Simulation summary

GFN1-xTB (tight binding) gives Al6 As8 Ga1 Si1 (Pmm2, orthorhombic) (two widely spaced dopants) (remark: doubtful: it relaxed to a cell whose proportions differ from the given one's by over 8%) a pair interaction energy (negative = attractive) of -0.495 eV.

Experimentally, undoped MgSiN2 (wurtzite-type superstructure, orthorhombic, Pna21) has a band gap of 5.6 eV (powder, X-ray absorption and emission spectroscopy). DFT (LDA) predicts that the neutral nitrogen self-interstitial (N_{i}) in chalcopyrite magnesium silicon nitride (I-42d, tetragonal) (32-site supercell) (remark: doubtful) has a calculated maximum bandgap in the neighbourhood of the Fermi energy of 1.466 eV.

PBEsol+D3(BJ) predicts that Sr2PbO4-type cadmium stannate has a calculated maximum bandgap in the neighbourhood of the Fermi energy of 0.306 eV and a calculated energy gap between occupied and unoccupied states of 0.306 eV.

DFT-PBEsol predicts that indium at the tin position (In_{Sn}) in PbSnF4 (lead tin fluoride) (C222_1, orthorhombic) (on 1 of 4 sublattice sites) (remark: doubtful) has a total spin moment per cell of 1 μ_B.

DFT-PBEsol predicts that the (100) facet of B2 Co2 La1 (I4/mmm, tetragonal) (3.6 Å thin film) has a vacuum work function of 3.58 eV.

DFT-PBEsol gives Al1 Ga1 Sb2 (P3m1, trigonal) (remark: doubtful: the gap is so narrow that the bands may be crossed or inverted) a calculated minimum direct energy gap of 0.144 eV.

DFT-PBEsol predicts that the (11-20) facet of HfSi (hafnium monosilicide) (P6_3/mmc, hexagonal) (3.7 Å thin film) has a vacuum work function of 4.85 eV.

DFT-PBEsol predicts that zirconium at the indium position (Zr_{In}) (site 1 of 3) in Ga2 In3 N5 (Cm, monoclinic) (on 1 of 9 sublattice sites) has an energy of substitution of -2.79 eV.

PET-MAD-S 1.6 (machine-learned potential) predicts that Si3CGe2 (I-4m2) has a formation energy from the elements of 0.35 eV per atom.

optB86b-vdW predicts that the (0001) facet of Bi1 Rb3 (P6_3/mmc, hexagonal) (11.6 Å thin film) (remark: doubtful: the gap is so narrow that the bands may be crossed or inverted) has a calculated minimum direct energy gap of 0.161 eV.

RPBE predicts that the (001) surface of diamond-cubic Ge (Fd-3m) (13.0 Å film, hydrogen-capped) (remark: doubtful: it includes the strain energy of another functional's geometry) has a surface energy referenced to the bulk and molecular H2 of 0.701 J m⁻².

DFT-PBEsol gives the (110) facet of rocksalt lithium chloride (Fm-3m, cubic) (14.3 Å thin film) an EA of 1.49 eV.